Compound & Symmetry & System & Theory & Calculated electronic band gap [eV] & experiment \\
\hline
Sn$_3$PtSe$_8$ & #12 & - & r²SCAN & 0.65 & - \\
In$_3$GaSe$_3$S & #156 & (0001) plane strained biaxially by +3% & LDA & 0.00 & - \\
In5Ga3Te8 & P3m1 & - & r²SCAN & 0.57 & - \\
SrBaRu$_2$O$_6$ & #123 & - & SCAN & 0.00 & - \\
SnSSe & Cm & - & GLLB-SC & 1.54 & SnSSe (alloy, P-3m1): band gap = 1.59 eV (nanostructure, diffuse reflectance) \\
NbMo & Pm-3m & - & revTPSS & 0.00 & - \\
Al8Te3Se2S3 & P4mm & - & GGA-PBE & 0.00 & - \\
wurtzite AlAs & P63mc & - & WC & 1.74 & AlAs (cubic, F-43m): band gap = 2.16 eV (indirect) \\